Simulation summary

PBE+D3(BJ) predicts that a free-standing 2D crystal of W<sub>3</sub>S<sub>4</sub>Se<sub>2</sub> (space group Cm) (number of layers: 2) (remark: doubtful) has an effective mass of electrons of 0.65 m0. DFT (PBE) predicts that TaMo (space group Cmmm) has a N(E) within ~0.4 eV of E<sub>F</sub> of 0.697 states/eV per atom. DFT (r2SCAN) predicts that a neutral Ba-on-In antisite in BaIn<sub>2</sub>SiGe (space group I4mm) (periodic cell with 25 atoms) has a N(E) within ~0.4 eV of E<sub>F</sub> of 0.374 states/eV per atom. DFT (PBE) gives CaLa<sub>3</sub> (space group Pm-3m) a ΔE<sub>f</sub> of 0.07 eV atom⁻¹. DFT (PBEsol) gives SnSi<sub>5</sub>(010) surface (space group Imm2) (d<sub>slab</sub> = 17.8 Å, hydrogen termination) a surface formation energy with respect to the bulk and H<sub>2</sub> molecules of 0.187 J/m2. DFT (PBE) gives Ga<sub>2</sub>AlInO<sub>6</sub> (space group Cm) an effective mass of electrons of 0.25 m0. SevenNet-l3i5+D3(BJ) (machine-learned potential) gives SnZnSe<sub>2</sub> (space group R3m) an elastic modulus C<sub>44</sub> of 5.37 GPa and a Poisson's ratio ν<sub>H</sub> in the Hill approximation of 0.363. PET-OMat-S (machine-learned potential) predicts that HfVSi<sub>4</sub>(010) surface (space group Amm2) (film 5.4 angstroms in thickness) has a surface formation energy of 1.79 J/m2. DFT (PBE) gives Mg<sub>3</sub>Zn<sub>2</sub>O<sub>5</sub>(010) surface (space group Immm) (film 6.4 angstroms in thickness) an E<sub>vac</sub> − E<sub>VBM</sub> of 5.17 eV. hybrid DFT (HSE06) predicts that the (0001) surface of trigonal Te (space group P3221) (9.9 Å film) has a calculated band gap of 0.00 eV. In the lab, bulk Te (P3221) shows a band gap of 0.33 eV. PET-OMAD-S (machine-learned potential) predicts that the (110) surface of TiSnS4 (space group Imma) (12.5 Å film) has a surface formation energy of 0.37 J/m2. SevenNet-l3i5 (machine-learned potential) predicts that MgCdZn<sub>2</sub>O<sub>4</sub> (space group Amm2) has a polycrystalline transverse sound velocity of 2.369 km/s and a θ<sub>D</sub> from the mean sound velocity of 329.8 K.